Computed values

At the HSE06 hybrid DFT level, LaNiAl2 (#63) shows a volume per atom of 19.8 Å³/atom.
At the HSE06 hybrid DFT level, ScCu4In (F-43m) shows a volume per atom of 14.8 Å³/atom.
According to DFT (PBEsol), CsLaIn2I6 (R3) (-0.8% biaxial strain in the (0001) plane) has a volume per atom of 48.0 Å³/atom.
According to PET-MAD-S 1.6 (machine-learned potential), BaCuP (#194) has a volume per atom of 23.3 Å³/atom.
According to MS0, antiperovskite Sr3SnO (#221) has a volume per atom of 27.6 Å³/atom.
At the PET-OMat-S (machine-learned potential) level, orthorhombic barium silicide (#62) (uniaxial strain ∥ [001]: +1%) shows a volume per atom of 29.9 Å³/atom. Experimentally, unstrained BaSi2 (Pnma) has a volume of 29.03 Å³/atom (diffraction).
At the r²SCAN+rVV10 level, Sc2Hf3N4 (#164) shows a volume per atom of 12.7 Å³/atom.
At the r²SCAN+D4+SOC level, phi-AgIn2 (I4/mcm) (-4.5% biaxial strain in the (110) plane) shows a volume per atom of 21.2 Å³/atom. When unstrained AgIn2 (I4/mcm) is measured, the volume is 22.17 Å³/atom (diffraction).